Computed values

DFT-r2SCAN predicts that L21 AlCu$_2$Ti has a lattice constant a of 5.980 Å, a density of 6.271 g/cm³ and a mean distance to the nearest neighbour of 2.590 Å. In the lab, it shows a = 6.024 Å (diffraction).
r2SCAN+D3(BJ)-ATM predicts that monoclinic OSSb$_2$Te (C2/m) has a mean electron mass of 0.25 m_e.
BEEF-vdW predicts that orthorhombic Mo$_2$Ti (Cmmm) has a volume of 15.9 Å³/atom.
DFT-HSE06 gives trigonal Al$_2$AsGa$_2$P$_3$ (P3m1) (remark: doubtful: it includes the strain energy of another functional's geometry) an energy of formation of -0.58 eV/atom.
PET-OMat-S (machine-learned potential) predicts that orthorhombic Au$_6$Hg$_2$Pt$_3$Zn (Cmm2) has a volume of 17.7 Å³/atom.
evGW0@r2SCAN predicts that Sr2BiSbO6 (R-3) has a calculated band gap of 3.77 eV.
DFT-r2SCAN gives cubic InNi$_2$ (Fd$\bar{3}$m) a density of states within about 0.2 eV of the Fermi level of 1.204 states/eV per atom, a Drude plasma energy (mean over directions) of 4.325 eV and a resistivity times mean free path, ρλ (mean over directions) of 7.830 10⁻¹⁶ Ω m².
DFT-PBEsol predicts that CrB-type NbB (Cmcm) (-1.6% biaxial strain in the (001) plane) (remark: without LO-TO splitting) has a top optical phonon of 595 cm-1.
DFT-r2SCAN gives cubic SiZr (F$\bar{4}$3m) an energy relative to the Cmcm structure of 1318 meV/atom.
DFT-PBEsol predicts that tetragonal LaSiZn (P4/nmm) has a resistivity times mean free path, ρλ (in the basal plane) of 11.10 10⁻¹⁶ Ω m², a resistivity times mean free path, ρλ (along c) of 25.40 10⁻¹⁶ Ω m², a Poisson's ratio (Hill average) of 0.322, a longitudinal speed of sound in a polycrystal of 3.849 km/s, a transverse speed of sound in a polycrystal of 1.973 km/s and an elastic Debye temperature of 234.8 K.
DFT-PBEsol gives rhombohedral Al$_5$AsSb$_4$ (R3m) (-2.4% biaxial (0001) strain at constant perpendicular cell length) an energy relative to the unstrained cell of 14.75 meV/atom and a mean in-plane stress, positive in tension of -3.648 GPa.
EAM (force field) predicts that WPt2Cu (P4/mmm) (remark: without LO-TO splitting) has a top optical phonon of 200 cm-1.